DFT results

Ti2ZrS6, freestanding sheet by vdW-DF-cx → E_vac − E_VBM 6.01 eV
Nb2O5 (I4/mmm) by PBE → volumetric mass density 3.294 g/cm³, average nearest-neighbor distance 1.918 angstrom, lattice parameter a 5.270 angstrom, average of the 5 shortest interatomic distances from the Nb site 1.926 angstrom [observed: Nb2O5 (phase not stated): density 4.6 g/cm³ (given as specific gravity)]
Mg4CdS5 (R3m) by PBEsol → volumetric mass density 2.673 g/cm³, average nearest-neighbor distance 2.453 angstrom, lattice parameter a 4.036 angstrom, unit cell dimension c 48.89 angstrom, average of the 4 shortest interatomic distances from the Mg site 2.451 angstrom
SiO2 (Fd-3m), +1.2% uniaxial strain along [001] by PBE+D3(BJ) → volume per atom 17.6 A^3/atom [observed: unstrained SiO2 (Fd-3m): volume 15.04 Å³/atom (diffraction)]
VScCa2O6 (I4/m), (001) plane strained biaxially by +2% by PBE (remark: doubtful) → reciprocal of the direction-averaged inverse hole effective mass 2.253 m0
La2TiFeO6 (P4/mmm) by HSE06 → net magnetization 0.16 μ_B/atom
MnCoC2O6 (R-3), -0.75% biaxial strain in the (0001) plane by PBE → largest on-site spin moment 4.467 μB, strain energy 1.144 meV/atom, mean in-plane stress σ∥ (positive = tensile) -1.781 GPa
corundum-type In2O3 (R-3c), +2% biaxial strain in the (11-20) plane, other dimensions held by PBE+D3(BJ) → strain energy 10.45 meV/atom, mean in-plane stress σ∥ (positive = tensile) 6.043 GPa
WTaN2 (P3m1), (11-20) plane strained biaxially by +3% by PET-OMat-S (machine-learned potential) → strain energy 24.02 meV/atom, mean in-plane stress σ∥ (positive = tensile) 10.64 GPa
Ni6CoPt (R-3m) by EAM (force field) → volume per atom 11.2 A^3/atom
Bi2Sb2Te3Se3, freestanding sheet, ε_biax = +1.6% in plane by PET-OMat-S (machine-learned potential) → strain energy 3.090 meV/atom, average in-plane stress (tensile positive) 0.949 N/m
α-Co2Si by r2SCAN (remark: doubtful: it includes the strain energy of another functional's geometry) → ΔEf -0.33 eV/atom [observed: formation enthalpy -115.4 kJ/mol]